Calculated properties

DFT-PBE run on O5 Sn1 W1 (space group I4mm, #107) finished: formation energy = -1.7 eV per atom
DFT-PBE run on Na2TaNbO6 (space group R3) finished: formation energy = -2.6 eV per atom
DFT-PBEsol run on Al1 Ga2 In3 Se6, isolated sheet, biaxially strained in plane by +4.8% (remark: doubtful) finished: electron affinity = 4.9 eV
revPBE run on wurtzite AlN (space group P63mc) finished: calculated smallest direct gap = 4.203 eV [experiment: band gap 6.28 eV (hexagonal, 0 K)]
HSE06@PBE run on Mo2 S1 Se3, isolated sheet, uniaxial Δa/a0 = +0.8%, with a the shortest lattice vector (remark: doubtful) finished: ionization potential = 5.4 eV
DFT-PBEsol run on AlB2-type niobium diboride, -2.4% equibiaxial strain in (0001) finished: lattice constant a = 3.022 Å, lattice constant c = 3.360 Å, density = 7.158 g/cm³, mean distance to the nearest neighbour = 1.970 Å, shortest distance from B to its first shell of neighbours = 1.745 Å, longest distance from B to its first shell of neighbours = 1.745 Å [experiment: unstrained NbB2 (P6/mmm): a = 3.102 Å; unstrained NbB2 (hexagonal, P6/mmm): density 6.97 g/cm³]
EAM (force field) run on gamma-CuTi-type ZrAg, -1.5% equibiaxial strain in (100) finished: energy relative to the unstrained cell = 0.732 meV/atom, mean in-plane stress, positive in tension = -0.337 GPa
PET-MAD-S 1.6+D3(BJ) (machine-learned potential) run on As2 In4 P1 Sb1 (space group P3m1, #156), P3m1 ordering, 40% unlike pairs finished: volume = 29 Å³ per atom
DFT-PBEsol run on B1 N2 Sc1 (space group R3m, #160) finished: hole mass (harmonic mean over directions) = 2.571 m_e
DFT-PBE run on In2 N4 Sc1 Y1 (space group Fmmm, #69), under uniaxial strain of +3% in the [010] direction, other dimensions fixed finished: hole mass (harmonic mean over directions) = 0.492 m_e, energy relative to the unstrained cell = 7.915 meV/atom, uniaxial stress, positive in tension = 6.240 GPa
PBE0@PBE run on CdPO3 (space group R3), +1.2% uniaxial strain along [0001] finished: calculated smallest direct gap = 3.307 eV
DFT-PBE run on Si7 Sn1 (space group Pm, #6), +1.5% equibiaxial strain in (100) finished: lattice constant a = 6.501 Å, lattice constant b = 4.007 Å, lattice constant c = 6.956 Å, density = 2.890 g/cm³, mean distance to the nearest neighbour = 2.407 Å, shortest distance from Si to its first shell of neighbours = 2.345 Å
LAK run on bismuth sulphide (Bi₂S₃), isolated sheet finished: electron affinity = 5.2 eV
optB88-vdW run on Pb3S2Se (space group P-3m1) finished: lowest optical phonon at the zone centre (negative if imaginary) = 45.64 cm⁻¹
HSE06+D3(BJ) run on Al1 As1 In1 P1 (space group R3m, #160), +6.75% shear, axes [11̄00] and [0001] finished: calculated band gap = 1.3 eV
DFT-PBE run on TaNb2CN2 (space group P3m1) (remark: doubtful: it includes the strain energy of another functional's geometry) finished: formation energy = -1.0 eV per atom